formula & symmetry & system & theory & V/N [A^3/atom] & measured \\
\hline
BaMg₂Sb₂ & I4/mmm & - & HSE06 hybrid DFT & 31 & BaMg2Sb2 (P-3m1): volume = 31.92 Å³/atom (diffraction) \\
C₂SSeY₄ & R3m & superlattice, 2/2 stacking & HSE06 hybrid DFT & 20 & - \\
Fe2CoNi4W & P4/mmm & 2 + 2 superlattice & PET-OMat-S (machine-learned potential) & 11 & - \\
BiGeS₂ScTe₂ & Imm2 & superlattice, 1/1 stacking & DFT (PBEsol) & 27 & - \\